cotunnite-type calcium dihydride was studied in r²SCAN, where its lattice constant a equals 5.899 Å, its lattice constant b equals 3.561 Å and its lattice constant c equals 6.776 Å. In the lab, it shows a = 5.925, b = 3.581, c = 6.776 Å (diffraction, on the paper's own axes).
Ba2SrMg2As4 (space group C2/m, #12) was studied in PET-OMat-S (machine-learned potential), where its volume equals 29.1 Å³/atom.
Within PET-OMat-S+D3(BJ) (machine-learned potential), Ag2TeI6 (space group R-3, #148) is found to have a volume of 34.4 Å³/atom.
A Ni atom occupying a Pt lattice site (NiPt) in Ir3Pt (space group I4/mmm, #139) (1 out of 8) was studied in HSE06, where its density of states within about 0.4 eV of the Fermi level equals 0.793 states/eV per atom.
Within PBEsol, the (001) surface of AuAg (space group Imma) (14.2 Å film) (remark: doubtful) is found to have a work function of 4.81 eV.
scandium monotelluride (ScTe) (space group Fm-3m, #225) was studied in LDA, where its computed band gap equals 0.00 eV.
Within HSE06, the (11-20) surface plane of RbNaPb2As2 (space group P3m1, #156) (10.7 Å thick) is found to have an electron affinity of 2.89 eV.
Within HSE06, a Sn atom occupying a Fe lattice site (SnFe) (12-fold site) in Fe5Al8 (space group I-43m, #217) (1 out of 10) (remark: doubtful: it includes the strain energy of another functional's geometry) is found to have a substitution energy of 2.01 eV.
Within MS1, La4FeOsRh2Si8 (space group Cm, #8) is found to have a density of states within about 0.4 eV of the Fermi level of 0.367 states/eV per atom.
The (110) surface of LaYNiCu (space group F-43m) (4.9 Å film) was studied in PET-OMat-S (machine-learned potential), where its surface energy equals 0.59 J/m2.
VCrFe4Pt18 (space group I4/mmm, #139) was studied in PET-OMat-S (machine-learned potential) (remark: not the ground state), where its transverse speed of sound in a polycrystal equals 2.157 km/s and its elastic Debye temperature equals 292.2 K.
Al substituting for Si (4-fold site) in La2Au4GaSi3 (space group C222) (1 in 9) was studied in OFR2, where its density of states within about 0.4 eV of the Fermi level equals 0.348 states/eV per atom.
Within r2SCAN+SOC, Mg2La3Ag (space group C2/m, #12) is found to have a density of states within about 0.4 eV of the Fermi level of 0.973 states/eV per atom.
Within r2SCAN-L, Ba2MoWO6 (space group Fm-3m, #225) is found to have a volume of 13.6 Å³/atom.
Within HSE12s, an ultrathin sheet of SnSe5 (space group C2/m, #12) (layer count 1) is found to have an electron affinity of 5.09 eV.
Within PBEsol+SOC, Ti substituting for In (site 1 of 3) in ScIn3S6 (space group R3) (1 in 12) (remark: doubtful: the moment doesn't fit the electron count, so bands are partly filled on this k-mesh) is found to have a net spin moment of the cell of 0.747 μB, a largest spin moment on one atom of 0.499 μB and a largest orbital moment on one atom, in size of 0.044 μB.
A neutral Ga vacancy (VGa) (site 5 of 8) in ordered GaP0.875As0.125 (space group P1, #1) (32-atom cell, chemical potentials of the pure elements) was studied in PBEsol, where its defect formation energy equals 4.25 eV.
Re substituting for Mg in chalcopyrite MgSiP2 (space group I-42d) (25% Re) was studied in PBEsol (remark: doubtful), where its net spin moment of the cell equals 0.238 μB and its largest spin moment on one atom equals 0.077 μB.
Within r²SCAN, a Ga atom occupying a Ge lattice site (GaGe) in Mn2Co3Ge (space group P-3m1, #164) (1 out of 6) is found to have a substitution energy of 0.18 eV.
Within r²SCAN, an Ir atom occupying an In lattice site (IrIn) in chalcopyrite AISe (space group I-42d, #122) (1 out of 10) is found to have a substitution energy of 3.49 eV.
Within HSE06, the (100) surface of MnCo4 (space group I4/m) (8.2 Å film) is found to have a computed band gap of 0.00 eV.
An Ir atom occupying a Te lattice site (IrTe) in paratellurite (tellurium(IV) oxide) (1 out of 8) was studied in SOGGA (remark: doubtful: it includes the strain energy of another functional's geometry), where its substitution energy equals 2.81 eV.
The (1 1 0) surface plane of LaYAg2 (space group Fm-3m, #225) (5.2 Å thick) was studied in PBEsol, where its density of states within about 0.2 eV of the Fermi level equals 1.493 states/eV per atom.
Within LDA, Fe3GaSi2 (space group P6/mmm) is found to have a net moment of 0.66 μB/atom.
Within r2SCAN-L, Si substituting for Al in A15 Mo3Al (space group Pm-3n) (1 in 8) (remark: doubtful: it includes the strain energy of another functional's geometry) is found to have a substitution energy of -0.09 eV.
Within OFR2, FePd4 (space group I4/m, #87) is found to have a density of states within about 0.2 eV of the Fermi level of 0.994 states/eV per atom, a spin polarisation near the Fermi level of -57.24 % and a largest spin moment on one atom of 3.302 μB.
Sc3Se2S (space group Immm, #71) was studied in MACE-MPA-0 (machine-learned potential), where its lowest optical phonon at the zone centre (negative if imaginary) equals 81.96 cm⁻¹.
Within HSE06, a neutral Sr vacancy (VSr) in SrCuF4 (space group I4/mcm, #140) (24-atom supercell) (remark: doubtful) is found to have a computed widest gap near the Fermi level of 4.340 eV.
Within PBEsol, the (0001) surface plane of MgNi3 (space group P63/mmc, #194) (6.2 Å thick) is found to have a mean distance to the nearest neighbour of 2.468 Å, a distance between the film's outermost nuclei of 4.657 Å and a shortest distance between two atoms of 2.438 Å.
The (110) surface of Nb4N5 (space group I4/m) (14.5 Å film) was studied in r²SCAN, where its work function equals 3.42 eV.
Within PET-OMAD-S (machine-learned potential), a neutral Pb vacancy (VPb) (next to 2 S and 4 Se) in ordered PbS0.4Se0.6 (space group Immm, #71) (30-atom cell, chemical potentials of the pure elements) is found to have a defect formation energy of 1.70 eV.
The (1 0 0) surface plane of UCuBi2 (space group P4/nmm, #129) (4.5 Å thick) was studied in HSE06 (remark: not the ground state; doubtful: it includes the strain energy of another functional's geometry), where its surface energy equals 0.39 J/m2.